Ba2In2Se5 [Pbca] by vdW-DF-cx => calculated band gap 1.35 eV
corundum-type Ti2O3 [R-3c] by LDA => longitudinal speed of sound 8.81 km/s, transverse speed of sound 4.38 km/s, Debye temperature 681 K [experiment: longitudinal speed of sound = 8.523 km/s (α-Al2O3 type, 300 K, Hill average of single-crystal constants, ultrasonic pulse), transverse speed of sound = 4.529 km/s (α-Al2O3 type, 300 K, Hill average of single-crystal constants, ultrasonic pulse), Debye temperature = 674 K (corundum, calorimetric)]
cubic SrF2 [Fm-3m] by LAK => lattice constant a 5.814 Å [experiment: a = 5.79 Å (CaF2 type)]
antifluorite Be2B by HSE06+D3 => volume 7.6 Å³ per atom [experiment: volume = 8.49 Å³/atom (diffraction)]
Na2SO3 [P-3] by r2SCANh => calculated least direct gap 6.54 eV
GdScS3 [Pnma], structure from r2SCAN relaxation by r2SCAN0 => calculated band gap 3.74 eV [experiment: band gap = 2.1 eV (optical band gap)]
CaFeSi2O6 [C2/c] by rev-vdW-DF2 => calculated band gap 0.25 eV
rhombohedral Bi by optB88-vdW, Reuss's bound, as under hydrostatic pressure => bulk modulus 31 GPa [experiment: bulk modulus = 30.973 GPa (298 K, isothermal)]
sillenite-type Bi12TiO20 by r2SCAN+rVV10 => volume 15.8 Å³ per atom [experiment: volume = 16.09 Å³/atom (293 K, diffraction)]
tetragonal CsAuI3 perovskite by HSE06 => lattice constant a 8.457 Å, lattice constant c 12.487 Å [experiment: a = 8.285, c = 12.085 Å (tetragonal distorted perovskite, single crystal, 298 K, single-crystal X-ray diffraction)]
CsSCN [Pnma] by BEEF-vdW => longitudinal speed of sound 2.41 km/s, transverse speed of sound 1.19 km/s, Debye temperature 125 K [experiment: Debye temperature = 132 K (from elastic constants, from room-temperature ultrasonic elastic constants)]
SmAlO3 [Pnma] by vdW-DF-cx => elastic constant C33 386 GPa, elastic constant C44 142 GPa, elastic constant C66 143 GPa
orthorhombic SmCrO3 by MS2 (remark: in its own antiferromagnetic order; 4f moments left out) => net magnetic moment 0.00 μB per atom
CeCoIn5 [P4/mmm] by rev-vdW-DF2 => volume 22.9 Å³ per atom [experiment: volume = 22.80 Å³/atom (diffraction)]
Cd4As2Br3 [Pa-3] by AM05 => volume 28.7 Å³ per atom [experiment: volume = 27.95 Å³/atom (150 K, diffraction)]
β-HfB2O5 by r²SCAN => lattice constant a 4.384 Å, lattice constant b 6.906 Å, lattice constant c 8.970 Å, cell angle β 90.72 degrees [experiment: a = 4.385, b = 6.906, c = 8.976 Å (X-ray diffraction, on the paper's own axes)]
Lu [P63/mmc] by vdW-DF-cx => lattice constant a 3.448 Å, lattice constant c 5.352 Å [experiment: a = 3.505 Å (hcp)]
FeSi-type OsSi [P213] by RPBE => lattice constant a 4.809 Å [experiment: a = 4.731 Å (powder diffraction)]
Ge by optB88-vdW => elastic constant C33 103 GPa, elastic constant C44 55.6 GPa, elastic constant C66 55.6 GPa [experiment: C44 = 68.16 GPa]
tetragonal AgGaS2 by vdW-DF2 => lattice constant a 5.982 Å, lattice constant c 10.780 Å [experiment: a = 5.75 Å (chalcopyrite, 300 K)]
α-As2Te3 by HSEsol => elastic constant C33 48.2 GPa, elastic constant C44 40.8 GPa, elastic constant C66 13.1 GPa
antifluorite K2O by MS2 => volume 21.6 Å³ per atom [experiment: volume = 22.22 Å³/atom (diffraction)]
millerite (NiS) [R3m] by MS2 (remark: in its own antiferromagnetic order) => net magnetic moment 0.00 μB per atom
Be [P63/mmc] by r2SCAN+rVV10 (remark: the same as without the splitting, since it has no polar mode) => highest phonon at Γ with LO-TO splitting 713 cm⁻¹